Calculated properties

| Crystal | Space group | System | Method | Result | observed |
|---|---|---|---|---|---|
| MgSn5O6 | P4mm | at 1.5 GPa | DFT (LDA) | calculated lowest direct bandgap 1.497 eV | - |
| Mg2SbN3 | C2/c | - | hybrid DFT (HSE06) | calculated lowest direct bandgap 2.707 eV; mh* (harmonic average over directions) 0.645 m₀ | - |
| rhombohedral calcium bismuth tin oxide (CaBi2SnO6) | R3, no. 146 | - | SCAN | calculated lowest direct bandgap 3.449 eV | - |
| HfZr2S2Te4 | Cm | +2.4% biaxial strain in the (001) plane | HSE06+D3(BJ) | calculated lowest direct bandgap 0.724 eV | - |
| orthorhombic lead magnesium selenide (PbMgSe2) | Pmmn, no. 59 | shear strain of +1.5% between the [010] and [100] directions | HSE12s | calculated lowest direct bandgap 1.923 eV | - |
| orthorhombic copper silver titanium telluride (Cu3AgTiTe4) | I222, no. 23 | ε_biax = -2.4% in the (001) plane, all other strains zero | hybrid DFT (HSE06) | calculated lowest direct bandgap 1.789 eV | - |
| monoclinic ScSb3Se4Te2 | Cm, no. 8 | uniaxial strain ∥ [010]: -3% | mTASK | calculated lowest direct bandgap 1.484 eV | - |
| rhombohedral CdZnSeTe | R3m, no. 160 | in the unit cell of MgZnSeTe | PBEsol0 | calculated lowest direct bandgap 1.452 eV | - |
| tetragonal CuZnHgBSe4 | I-4, no. 82 | uniaxial ε_[100] = +1%, ε⊥ = 0 | mBEEF | calculated lowest direct bandgap 0.555 eV | - |
| Ag2CdZn3Ga2S8 | P1 | - | revPBE0 | calculated lowest direct bandgap 3.450 eV | - |
| tetragonal ZnAl2Se2S2 | P-4, no. 81 | - | DFT (r2SCAN) | calculated lowest direct bandgap 3.199 eV | - |
| rhombohedral ZnInSbTe | R3m, no. 160 | - | B3LYP | calculated lowest direct bandgap 1.107 eV | - |
| orthorhombic AgAlO2 | - | ε_biax = +1% in the (001) plane, all other strains zero | hybrid DFT (HSE06) | calculated lowest direct bandgap 2.637 eV; median ħω of optical transitions 9.897 eV | - |
| monoclinic Ba2BiTaO6 | - | ε_biax = +3% in the (010) plane, all other strains zero | hybrid DFT (HSE06) | calculated lowest direct bandgap 3.648 eV; avg. in-plane stress (+ = tension) 8.189 GPa | Ba2BiTaO6 (R-3): band gap 3.2 eV (film, 40 nm, optical absorption) |
| monoclinic C2H4N2S2 | P21/c, no. 14 | P = 3 GPa | DD-r²SCANH | calculated lowest direct bandgap 3.941 eV | - |
| trigonal Ba3SSe2 | P-3m1, no. 164 | - | hybrid DFT (HSE06) | calculated lowest direct bandgap 3.116 eV | - |
| monoclinic CuBi2S3F | P21/m, no. 11 | uniaxial ε_[010] = +2%, ε⊥ = 0 | hybrid DFT (HSE06) | calculated lowest direct bandgap 0.838 eV | - |
| K2HfCu2S4 | C2/m | - | hybrid DFT (HSE06) | calculated lowest direct bandgap 1.087 eV | - |
| monoclinic sodium tantalum iodide (NaTaI6) | C2/m, no. 12 | - | HSE06+D3 | calculated lowest direct bandgap 1.889 eV | - |
| rhombohedral BiAlO3 | R3c, no. 161 | (10-10) biaxial strain, ε = -1% | DFT (r2SCAN) | calculated lowest direct bandgap 3.367 eV | - |
| C6H6N2O2Te | P-1 | -2% biaxial strain in the (001) plane | DD-r²SCANH | calculated lowest direct bandgap 4.142 eV | - |
| trigonal zinc sulfide (ZnS) | P3m1, no. 156 | - | SG4 | calculated lowest direct bandgap 1.978 eV | ZnS (sphalerite, F-43m): band gap 3.54 eV (298 K) |
| monoclinic rubidium lithium silver selenide (RbLiAg2Se2) | C2/m, no. 12 | - | GW (G0W0@r²SCAN) | calculated lowest direct bandgap 3.752 eV | - |
| trigonal Hf2Zr2S7Se | P3m1, no. 156 | - | HSE12 | calculated lowest direct bandgap 2.147 eV; mh* (harmonic average over directions) 0.330 m₀ | - |